Q: What does PBEsol give for TaNbB2 (space group Pmc2_1) (remark: without LO-TO splitting)?
A: The maximum zone-center phonon frequency (no LO-TO splitting) is 649 cm-1.

Task: estimate the r2SCAN+rVV10 result for Sn2S2SeTe (space group P3m1) (in the unit cell of Zr2S2SeTe) (remark: without LO-TO splitting).
Answer: maximum zone-center phonon frequency (no LO-TO splitting) 322 cm-1

Task: estimate the EAM (force field) result for AlNi2 (space group Cmc2_1) (under 2.5 GPa) (remark: without LO-TO splitting).
Answer: maximum zone-center phonon frequency (no LO-TO splitting) 394 cm-1

Q: What does BEEF-vdW give for CaLaInSn (space group F-43m) (remark: without LO-TO splitting)?
A: The maximum zone-center phonon frequency (no LO-TO splitting) is 150 cm-1.

Q: What does vdW-DF3-opt1 give for tetragonal WO3 (space group P4/nmm) (under +4.5% shear between [001] and [110]) (remark: without LO-TO splitting)?
A: The maximum zone-center phonon frequency (no LO-TO splitting) is 1038 cm-1.

Task: estimate the PBEsol result for TaAlBa2O6 (space group Fm-3m) (under 5 GPa) (remark: without LO-TO splitting).
Answer: maximum zone-center phonon frequency (no LO-TO splitting) 812 cm-1

Q: What does MACE-MPA-0 (machine-learned potential) give for SnZn4S5 (space group Imm2) (on the lattice of SnZn4Se5) (remark: doubtful: the cells may differ in a second way, such as a distortion that only some of them made, so their differences needn't come from the stated change; without LO-TO splitting)?
A: The maximum zone-center phonon frequency (no LO-TO splitting) is 251 cm-1.

Task: estimate the PBEsol result for Lu2PdAg (space group P4/mmm) (+1% uniaxial strain along [110]) (remark: without LO-TO splitting).
Answer: maximum zone-center phonon frequency (no LO-TO splitting) 128 cm-1

Task: estimate the PET-MAD-S 1.6 (machine-learned potential) result for hcp Ru (space group P63/mmc) (-1% uniaxial strain along [1-100]) (remark: without LO-TO splitting).
Answer: maximum zone-center phonon frequency (no LO-TO splitting) 225 cm-1

Task: estimate the PET-MAD-S 1.6 (machine-learned potential) result for Zn2SrP4 (space group I4/mmm) (remark: without LO-TO splitting).
Answer: maximum zone-center phonon frequency (no LO-TO splitting) 404 cm-1

Task: estimate the PET-OMat-S (machine-learned potential) result for Sc2SbBi (space group P6_3/mmc) (remark: without LO-TO splitting).
Answer: maximum zone-center phonon frequency (no LO-TO splitting) 235 cm-1

Task: estimate the HSE06 result for ZnBe3SeTe3 (space group Pm) (remark: without LO-TO splitting).
Answer: maximum zone-center phonon frequency (no LO-TO splitting) 525 cm-1

Task: estimate the r2SCAN result for WYMgSrO6 (space group Cm) (remark: without LO-TO splitting).
Answer: maximum zone-center phonon frequency (no LO-TO splitting) 782 cm-1

Task: estimate the MACE-MPA-0 (machine-learned potential) result for TiV3 (space group P4/mmm) (remark: without LO-TO splitting).
Answer: maximum zone-center phonon frequency (no LO-TO splitting) 193 cm-1

Q: What does MACE-MPA-0 (machine-learned potential) give for SrS2 (space group Immm) (in the unit cell of BaS2) (remark: without LO-TO splitting)?
A: The maximum zone-center phonon frequency (no LO-TO splitting) is 427 cm-1.
Experimentally, SrS2 (C2/c) has a highest zone-centre phonon of 474 cm⁻¹ (nanostructure, Raman).

Task: estimate the LDA result for HgMgTe2 (space group Pmn2_1) (remark: without LO-TO splitting).
Answer: maximum zone-center phonon frequency (no LO-TO splitting) 228 cm-1

Q: What does HSE06 give for Zn3HfLi2 (space group P4/mmm) (remark: without LO-TO splitting)?
A: The maximum zone-center phonon frequency (no LO-TO splitting) is 356 cm-1.

Task: estimate the r2SCAN result for CdTe (space group R3m) (remark: without LO-TO splitting).
Answer: maximum zone-center phonon frequency (no LO-TO splitting) 158 cm-1
Experiment gives CdTe (F-43m) a highest zone-centre phonon of 141 cm⁻¹ (Raman scattering).

Task: estimate the HSE06 result for FeScF6 (space group R-3) (remark: doubtful; without LO-TO splitting).
Answer: maximum zone-center phonon frequency (no LO-TO splitting) 659 cm-1

Q: What does MACE-MPA-0 (machine-learned potential) give for Ga2PtRh3 (space group P2/m) (biaxial ε∥ = +3%, (001) plane) (remark: without LO-TO splitting)?
A: The maximum zone-center phonon frequency (no LO-TO splitting) is 220 cm-1.

Task: estimate the PET-MAD-S 1.6 (machine-learned potential) result for CdPt2CaSr (space group Imm2) (remark: without LO-TO splitting).
Answer: maximum zone-center phonon frequency (no LO-TO splitting) 177 cm-1

Q: What does PBEsol give for Zn3SnTe4 (space group P-43m) (remark: without LO-TO splitting)?
A: The maximum zone-center phonon frequency (no LO-TO splitting) is 164 cm-1.

Q: What does GFN1-xTB (tight binding) give for Ga6N5As (space group P31m) (remark: without LO-TO splitting)?
A: The maximum zone-center phonon frequency (no LO-TO splitting) is 463 cm-1.

Task: estimate the r2SCAN result for SiC (space group P3m1) (uniaxial strain ε = -1.5% along [11-20]) (remark: without LO-TO splitting).
Answer: maximum zone-center phonon frequency (no LO-TO splitting) 950 cm-1
When unstrained SiC (3-layer polytype, F-43m) is measured, the highest zone-centre phonon is 795 cm⁻¹ (Raman).